Calculations on Au2S3(0 1 0) surface [Fdd2] (10.6 Å film) with PBE+D4 yield a calculated smallest direct gap of 0.373 eV.

Calculations on the (110) surface of RuNiAl2 [P4/mmm] (10.5 Å film) with WC yield a density of states within about 0.2 eV of the Fermi level of 0.556 states/eV per atom.

Calculations on w-InN(10-10) surface (12.4 Å film) with r2SCAN yield a calculated band gap of 0.35 eV. Measurements on bulk InN (P63mc) find a band gap of 0.7 eV (300 K, direct).

With optB86b-vdW, we obtain for CdGeSe3 [R3m] a calculated band gap of 0.00 eV.

With HSE06@PBE, we obtain for ordered Sn0.5Ge0.5S0.5Te0.5(0 1 0) surface [Cm] (8.4 Å film) a calculated band gap of 1.32 eV.

Calculations on a Ga dopant on a Sn site in a sheet of SnSb2Te4 (1 in 4) with PET-OMat-S (machine-learned potential) yield a substitution energy of 0.13 eV.

With LDA, we obtain for InBi(1 1 0) surface [F-43m] (4.7 Å film) an electron affinity of 3.86 eV.

Calculations on a neutral Ni vacancy in Zr3Ni3Sb4 [I-43d] (40-atom cell, from the pure elements) with MACE-MPA-0 (machine-learned potential) yield a formation energy of 1.14 eV.

With LDA, we obtain for Sc2Ge2Se5 [P-3m1] a bulk modulus of 45 GPa.

With PBEsol, we obtain for CoFe(10-10) surface [R-3m] (3.6 Å film) a surface energy of 2.76 J/m².

With PBEsol, we obtain for proustite Ag3AsS3 a lattice constant a of 10.63 Å and a lattice constant c of 8.778 Å. When it is measured, a = 10.816, c = 8.695 Å (proustite, 299 K, X-ray diffraction).

Calculations on the (11-20) surface of YScInN3 [P3m1] (10.0 Å film) with PBE0 yield an ionization energy of 4.50 eV.

Calculations on TiVO4(1 0 0) surface [I-4m2] (5.6 Å film) with PBE yield a work function of 4.71 eV.

Calculations on Ta6AlSiC4 [P-6m2] with r2SCAN+rVV10 yield a density of states within about 0.4 eV of the Fermi level of 0.304 states/eV per atom.

Calculations on the (010) surface of InGaAlAs3 [Imm2] (6.2 Å film) with RPBE (remark: doubtful: it includes the strain energy of another functional's geometry) yield a surface energy of 0.49 J/m².

With PET-OMat-S (machine-learned potential), we obtain for a neutral Co-on-Ni antisite in Co2NiSi6 [P-3m1] (36-atom cell, from the pure elements) a formation energy of -0.19 eV.

With PBE, we obtain for PdNiGeSi(1 0 0) surface [Pmn21] (3.5 Å film) a surface energy of 1.13 J/m².

With MACE-MPA-0 (machine-learned potential), we obtain for Zr [Cmcm] a volume of 23.5 Å³ per atom. In the lab, Zr (Im-3m) shows a volume of 23.72 Å³/atom (diffraction).

Calculations on B2 CoGa(1 1 0) surface [Pm-3m] (10.2 Å film) with PBEsol yield a work function of 4.92 eV.

Calculations on the (11-20) surface of L11 CuNi [R-3m] (8.7 Å film) with PBE yield a work function of 4.48 eV.

Calculations on a Pb dopant on a Ga site (site 2 of 3) in ordered Ga0.6Al0.4Sb [Cm] (1 in 9) with vdW-DF-C09 yield a calculated gap between filled and empty levels of 0.000 eV.

With PBE, we obtain for α-Co(10-10) surface (13.0 Å film) a surface energy of 2.28 J/m². In the lab, Co (β (HCP), P63/mmc) shows a mean surface energy of 2.1 J/m².

With PBEsol, we obtain for a neutral H vacancy (site 2 of 2) in Mg3CdH5F3 [Amm2] (24-atom cell) a mean outward shift of the defect site's first shell of neighbours of -0.045 Å and a largest shift of a host atom of 0.173 Å.

Calculations on CoNiSi2(0 1 0) surface [Pmn21] (15.6 Å film) with PBE yield a density of states within about 0.2 eV of the Fermi level of 0.581 states/eV per atom.

With BLYP, we obtain for ordered Ta0.25Nb0.75N(1 0 0) surface [Imm2] (7.4 Å film) (remark: doubtful: it includes the strain energy of another functional's geometry) a surface energy of 1.93 J/m².

With r2SCAN, we obtain for a two-dimensional (2D) nanosheet of VS2 [P-3m1] (1 layer) a work function of 5.55 eV.

Calculations on ordered Ga0.25Al0.75As [P1] with PBEsol yield a lattice constant a of 4.014 Å, a lattice constant b of 6.952 Å and a lattice constant c of 6.953 Å.

With HSE06@PBE, we obtain for ordered Mg0.75Zn0.25O [Pm-3m] a calculated widest gap near the Fermi level of 4.267 eV and a calculated gap between filled and empty levels of 4.267 eV.

With PBE+D3(BJ), we obtain for the (101) surface of CuO [P42/mmc] (5.0 Å film) (remark: doubtful: it includes the strain energy of another functional's geometry) a surface energy of 0.85 J/m².

With PBEsol, we obtain for Co substituting for Mn in LiMnPO4 [I-4] (1 in 5) a net spin moment of the cell of 23 μB and a largest spin moment on one atom of 3.946 μB.

With PBE0@PBE, we obtain for InS [P63/mmc] (remark: doubtful: the k-mesh, or the interpolation on it, may be too coarse) a calculated band gap of 2.24 eV. Measurements on InS (Pnnm) find a band gap of 1.9 eV (single crystal, 300 K, optical measurements).

With r2SCAN, we obtain for ordered Al0.75In0.25N [Pmmm] a calculated band gap of 3.31 eV.